Computed values

Experimentally, bulk SnZnSb2 (I-42d) has a band gap of 0.4 eV. When the (110) chalcopyrite-type SnZnSb<sub>2</sub> surface (4.4 Å thick layer) is calculated with optB88-vdW, the theoretical energy band gap is 0.53 eV.
We ran PBE+D3(BJ) on In3Sb3SeTe4S4 [Cm] and found that its mean atomic volume is 26.7 Å3/atom.
We ran HSE06 on the neutral Sn vacancy (site 3 of 3) in ordered Sn<sub>0.375</sub>Si<sub>0.125</sub>Ge<sub>0.5</sub> [#8] (calculated in a cell of 32 atoms) and found that its theoretical energy of the lowest unoccupied state relative to the highest occupied state is 0.000 eV.
We ran HSEsol on Te-site I (site 2 of 3) in MoVSTe<sub>3</sub> [#156] (1 of 12 replaced) and found that its total spin magnetic moment of the cell is 5.403 μB and its largest local magnetic moment (spin contribution) is 1.785 μB.